Computed values

Within r2SCAN+D4, LuBiO2Te (#63) is found to have a ΔHf of -2.07 eV atom⁻¹.

Within r²SCAN, Mo2Ni3Si (#166) is found to have a ΔHf of -0.35 eV atom⁻¹.

Within GGA-PBE, Li6CuO2(O2)4 (Cm) is found to have an atomic volume of 9.3 Å3/atom.

Within HSEsol, copper aluminum telluride (CuAlTe2) (#26) is found to have a magnetic moment of 0.00 μB per atom.

dimanganese trioxide (Mn2O3) (#60) was studied in r2SCAN+U, where its magnetic moment equals 0.00 μB per atom.

magnesium tetrahydroaluminate (MgAl2H8) (#3) was studied in vdW-DF-cx, where its atomic volume equals 9.9 Å3/atom.

Within DD-r2SCANH with spin-orbit coupling, Zn3As2 (P42/nmc) is found to have an offset of the lowest direct gap above the band gap computed with DD-r²SCANH of 0.00 eV.

Within r²SCAN, sodium hexafluorophosphate (NaPF6) (#148) is found to have a crystallographic density Dx of 2.77 g/cm^3, a formation energy ΔEcp relative to the most competing phases of -126 meV/atom and an E_coh per atom of 4.18 eV atom⁻¹. As measured, NaPF6 (Fm-3m) has a density of 2.369 g/cm³ (298 K).

α-quartz beryllium fluoride was studied in HSE, where its magnetic moment equals 0.00 μB per atom.

Within r²SCAN, Yb4Sb2O (I4/mmm) is found to have a bulk modulus K of 60 GPa.

Ce2PuO6 (#164) was studied in r²SCAN, where its atomic volume equals 13.3 Å3/atom.

GdRh2S (#63) was studied in r²SCAN, where its ΔHf equals -0.94 eV atom⁻¹.

Within r2SCAN+rVV10, GdMgNi3Pt (#160) is found to have a ΔHf of -0.52 eV atom⁻¹.

La2MoO6 (#14) was studied in r²SCAN, where its theoretical electronic band gap equals 2.43 eV. As measured, La2MoO6 (I-42m) has a band gap of 3.65 eV (powder, absorption edge from reflection spectrum).

magnesium fluoride (MgF2) (#194) was studied in GGA-PBE, where its crystallographic density Dx equals 1.00 g/cm^3, its formation energy ΔEcp relative to the most competing phases equals 152 meV/atom and its E_coh per atom equals 4.64 eV atom⁻¹. Experimentally, MgF2 (P42/mnm) has a cohesive energy of 363.7 kcal/mol, or 5.257 eV per atom (298 K). Experimentally, MgF2 (sellaite, P42/mnm) has a density of 3.15 g/cm³ (298 K).

Within HSE, trigonal cesium nonachlorodibismuthate (#164) is found to have a theoretical Eg (direct) of 3.93 eV. In experiments on Cs3Bi2Cl9 (Pnma), the smallest direct gap is 4.42 eV (295 K, continuum onset).

Within r2SCAN+rVV10, K2CuCl2F2 (#64) (remark: the magnetic order is undecided) is found to have a maximum local magnetic moment of 0.69 μB, a Js of 0.09 T and an energy gain of the FM state over the most stable alternative spin configuration of 0.0 meV per magnetic atom.

IrPSe (#146) was studied in r²SCAN, where its magnetic moment equals 0.00 μB per atom.

Within r2SCAN+rVV10, chromium carbodiimide (Cr2(CN2)3) (#12) is found to have a maximum local magnetic moment of 2.46 μB, a Js of 0.00 T and an energy gain of the FM state over the most stable alternative spin configuration of -13 meV per magnetic atom.

Within r²SCAN, MnFe2As (Cmcm) is found to have a crystallographic density Dx of 7.09 g/cm^3, an E_coh per atom of 3.99 eV atom⁻¹ and a D(EF) of 0.602 per eV per atom.

Within r2SCAN+U, K2Ni(O2)2 (#71) is found to have a crystallographic density Dx of 2.62 g/cm^3 and a formation energy ΔEcp relative to the most competing phases of 245 meV/atom.

Within r²SCAN, NbW2Os (#131) is found to have an atomic volume of 16.0 Å3/atom.

Within r2SCAN+U, FeGeO3(OH) (#4) is found to have a theoretical electronic band gap of 2.40 eV.

Within HSE, CaNbSe2 (#2) is found to have a theoretical Eg (direct) of 0.62 eV.

Pd6AuCd (#187) was studied in r²SCAN, where its bulk modulus K equals 164 GPa.

NS2O2 (#8) was studied in r2SCAN+D4, where its crystallographic density Dx equals 2.23 g/cm^3 and its formation energy ΔEcp relative to the most competing phases equals 296 meV/atom.

WTc4N3 (#187) was studied in r²SCAN, where its bulk modulus K equals 362 GPa.

Within r2SCAN+D4, Si2H6ClF (P21) is found to have a ΔHf of -0.59 eV atom⁻¹.

anti-ReO3 cuprous nitride was studied in r2SCANh, where its theoretical Eg (direct) equals 1.45 eV and its crystallographic density Dx equals 6.23 g/cm^3. In experiments on it, the density is 5.84 g/cm³ (D0_9). In experiments on Cu3N (Pm-3m), the smallest direct gap is 2.15 eV (film, direct, activated reactive evaporation).

RbMnTi2O6 (Immm) was studied in r²SCAN, where its maximum local magnetic moment equals 3.14 μB, its Js equals 0.00 T and its energy gain of the FM state over the most stable alternative spin configuration equals -75 meV per magnetic atom.

K4PbO3 (#2) was studied in a fit to the RPA's screening (on r2SCAN's bands), where its range-separation parameter μ equals 1.21 Å⁻¹.

Within r²SCAN, LiCoF4 (#109) is found to have a maximum altermagnetic spin splitting of 0.62 eV, an average altermagnetic spin splitting of 0.035 eV and an energy of the lowest non-altermagnetic order relative to the lowest altermagnetic order of 14.4 meV per magnetic atom.